* InCuNiRh (space group F-43m): DFT-PBEsol average DOS within approximately ±0.2 eV of the Fermi level 0.323 states/eV per atom, mean magnitude of the group velocity on the Fermi surface 5.555 10⁵ m/s, G_VRH 50.91 GPa, Hill Young's modulus EH 139.5 GPa, elastic tensor component C11 205.1 GPa, elastic tensor component C12 164.9 GPa
* CrNiP (space group P-62m): rMS-RPBEl cell volume per atom 11.9 Å^3/atom
* CrTi5 (space group P4/mmm): DFT-r2SCAN average DOS within approximately ±0.2 eV of the Fermi level 1.639 states/eV per atom
* hP12-tungsten diboride (space group P63/mmc): DFT-r2SCAN cell volume per atom 9.1 Å^3/atom; vs experimental value: volume 8.91 Å³/atom (diffraction)
* GeSi3 (space group I-42d), -3% uniaxial strain along [100]: DFT-r2SCAN (remark: without LO-TO splitting) maximum zone-center phonon frequency (no LO-TO splitting) 509 cm-1; vs experimental value: Si0.75Ge0.25 (diamond-type random alloy, Fd-3m): highest zone-centre phonon 502 cm⁻¹ (film, 300 K, Raman scattering)
* Mg2Cd2S3Te (space group Cmmm): DFT-PBEsol lowest optical phonon frequency at Γ (imaginary shown as negative) 45.43 cm-1
* SrSiO3 (strontium metasilicate) (space group P212121): SevenNet-0+D3(BJ) (machine-learned potential) E_form -3.10 eV/atom; vs experimental value: SrSiO3 (C2/c): formation enthalpy -1633.9 kJ/mol (298 K)
* ZnGeO3 (zinc metagermanate) (space group Amm2), uniaxially strained by +3% along [010]: DFT (LDA) energy relative to the unstrained structure 8.138 meV atom⁻¹, tension-positive uniaxial stress 6.451 GPa